rVV10 gives S [P3<sub>2</sub>21, trigonal] (remark: doubtful: it relaxed to a cell whose proportions differ from the given one's by over 8%) a volume of 24.1 Å³ per atom. In the lab, S (Fddd) shows a volume of 25.32 Å³/atom (diffraction).

PBEsol predicts that YIn<sub>2</sub>Sc<sub>2</sub>N<sub>5</sub> [C2/m, monoclinic] has an energy of formation of -1.09 eV per atom.